Simulation summary

According to PBEsol, tetragonal FeCo3Ga2 (P4/mmm, no. 123) has a lattice constant a of 2.840 Å, a lattice constant c of 8.439 Å, a density of 9.079 g/cm³, a mean distance to the nearest neighbour of 2.443 Å and a shortest distance between two atoms of 2.419 Å.
At the HSE06 level, a Pb-for-In substitution in TlSe-type InGaTe2 (1 out of 8) shows a theoretical gap between filled and empty levels of 0.000 eV.
According to MACE-MPA-0 (machine-learned potential), monoclinic Hf6Ta4AlGaC4 (Cm, no. 8) has a volume of 16.2 Å³ per atom.
At the MACE-MPA-0 (machine-learned potential) level, a Hf-for-vanadium substitution (6-fold site) in rhombohedral V7Ni6 (R-3m, no. 166) (1 out of 28) shows a substitution energy of 0.13 eV.
At the HSE06 level, Co substituting for Be in wurtzite BeO (P63mc) (1 in 36) (remark: doubtful) shows a theoretical widest gap near the Fermi level of 5.424 eV. In experiments on undoped BeO (wurtzite, P63mc), the band gap is 10.6 eV.
At the HSEsol level, orthorhombic Ca6IrAg5(100) (Cmmm, no. 65) (slab thickness = 7.6 Å) (remark: doubtful) shows a work function of 2.98 eV.
According to HSE06, tetragonal MgScNi (P4/mmm, no. 123) has a density of states within about 0.2 eV of the Fermi level of 0.494 states/eV per atom.
According to r²SCAN, hexagonal NbMnAs(10-10) (P-62m, no. 189) (slab thickness = 16.7 Å) (remark: not the ground state) has a net magnetic moment of 1.13 μB per atom.
According to LDA, tetragonal Zr2Pd2AlSb (I-42d, no. 122) (remark: doubtful) has a mean electron effective mass of 0.60 electron masses.
At the r2SCAN+rVV10 level, a neutral vacant Br site (site 3 of 3) in monoclinic Sr4SbBr5 (C2/m, no. 12) (supercell size: 30 atoms) shows a theoretical widest gap near the Fermi level of 0.766 eV and a theoretical gap between filled and empty levels of 0.726 eV.
At the HSE06 level, orthorhombic LaSe2(100) (Immm, no. 71) (slab thickness = 8.6 Å) shows a theoretical band gap of 1.58 eV. When LaSe2 (P21/c) is measured, the band gap is 1.06 eV (film, optical transmission).
At the SOGGA11 level, a neutral vacant Te site (next to 2 Sn and 3 Y) in monoclinic YAgSnTe3 (P2_1/m, no. 11) (24-atom supercell, elemental reference states) (remark: doubtful: it includes the strain energy of another functional's geometry) shows a formation energy of 3.17 eV.
At the r²SCAN level, orthorhombic Ba6Au3As2P (Immm, no. 71) shows a formation energy of -1.12 eV per atom.
According to PBEsol, monoclinic La3ScN2O3 (Cm, no. 8) has a mean electron effective mass of 1.12 electron masses.
According to PET-OMAD-S (machine-learned potential), orthorhombic Ag3Pd3InSb (Imm2, no. 44) has a highest zone-centre vibration of the computed cell of 171.8 cm⁻¹.
According to PBEsol+DMFT, a Zn-for-Fe substitution in hexagonal Fe2Ni7 (P-62m, no. 189) (1 out of 6) has a largest lasting moment of a d shell in the paramagnet of 2.342 μB and a largest instantaneous moment of a d shell of 2.635 μB.
At the optB88-vdW level, orthorhombic Pd2Ge3(001) (Pnma, no. 62) (slab thickness = 6.3 Å) shows a work function of 4.51 eV.
According to HSE06, monoclinic Hf4Zr2MnZn5 (Cm, no. 8) (remark: doubtful: it includes the strain energy of another functional's geometry) has an energy of mixing from Zr6MnZn5 and Hf6MnZn5 in the Immm structure of 0.321 meV/atom.
According to HSE06, tetragonal CaCu2GeSe4(100) (I-42m, no. 121) (slab thickness = 12.2 Å) has a theoretical smallest direct gap of 1.920 eV.
At the HSE06 level, Mn substituting for Al in NiAs-type AlAs (P63/mmc) (1 in 18) (remark: doubtful: it includes the strain energy of another functional's geometry) shows a substitution energy of 0.02 eV.
According to SCAN+rVV10, monoclinic Ga2Te3Se2 (C2/m, no. 12) has a volume of 29.1 Å³ per atom.
At the r2SCAN+rVV10 level, rhombohedral Co2CuSn4(10-11) (R-3m, no. 166) (slab thickness = 3.5 Å) shows a surface energy of 1.13 J/m².
At the r²SCAN level, a neutral vacant Pd site (site 3 of 4) in tetragonal NbCr2Pd9 (P4/mmm, no. 123) (supercell size: 48 atoms) shows a mean outward shift of the defect site's first shell of neighbours of -0.031 Å and a largest shift of a host atom of 0.059 Å.
At the r²SCAN level, Ba5Al5Si (P-6m2) (remark: doubtful) shows a density of states within about 0.4 eV of the Fermi level of 0.393 states/eV per atom.
At the HSE06 level, O substituting for N in KTaN2 (I-42d) (1 in 16) (remark: doubtful: it includes the strain energy of another functional's geometry) shows a substitution energy of -1.00 eV.
According to r²SCAN, the (11-20) surface of Y2CuAl3 (P3m1) (4.4 Å film) has a work function of 3.52 eV.
At the r2SCAN+rVV10 level, a neutral Y-on-Sc antisite in YScO2 (R-3m) (28-atom cell, from the pure elements) shows a formation energy of 0.14 eV.
At the r²SCAN level, hexagonal Ti6GeSi2(10-10) (P-62m, no. 189) (slab thickness = 11.9 Å) shows a mean distance to the nearest neighbour of 2.578 Å, a distance between the film's outermost nuclei of 10.34 Å and a shortest distance between two atoms of 2.535 Å.
According to BEEF-vdW, orthorhombic MgHf3N (Cmcm, no. 63) has a density of states within about 0.2 eV of the Fermi level of 0.584 states/eV per atom.
According to mBEEF, orthorhombic La2IrPd (Amm2, no. 38) has a density of states within about 0.2 eV of the Fermi level of 0.564 states/eV per atom and a mean Fermi velocity of 5.228 10⁵ m/s.
According to HSE06, tetragonal Sc2CoPt3Si4 (P-4m2, no. 115) has a density of states within about 0.4 eV of the Fermi level of 0.323 states/eV per atom.
At the r²SCAN level, a Co-for-Pd substitution (site 1 of 4) in tetragonal MnPd9Ag2 (P4/mmm, no. 123) (1 out of 18) shows a density of states within about 0.4 eV of the Fermi level of 0.736 states/eV per atom, a spin polarisation near the Fermi level of -9.13 %, a net spin moment of the cell of 13.42 μB and a largest spin moment on one atom of 4.170 μB.